At the LDA level, PtSi in #216 (remark: doubtful: it includes the strain energy of another functional's geometry) shows a structural energy difference relative to the Pnma form of 372.6 meV/atom. According to r2SCAN, ordered Sn₀.₂₅Si₀.₇₅O₂ in #143 (under an applied pressure of 1.5 GPa) has a conduction-band effective mass of 0.73 m0. According to PBEsol, MnFe2 in C2/m (-2.4% biaxial strain in the (010) plane) has a unit-cell parameter a of 7.529 Å, a lattice constant b of 3.516 Å, a unit cell dimension c of 2.391 Å, a ρ_calc of 9.154 g/cm^3, a mean NN distance of 2.383 Å and a shortest Mn nearest-neighbour distance of 2.383 Å. At the PBEsol level, A15 Mo₃Si in #223 shows a mean atomic volume of 14 Å3/atom. Measurements on it find a volume of 14.58 Å³/atom (diffraction).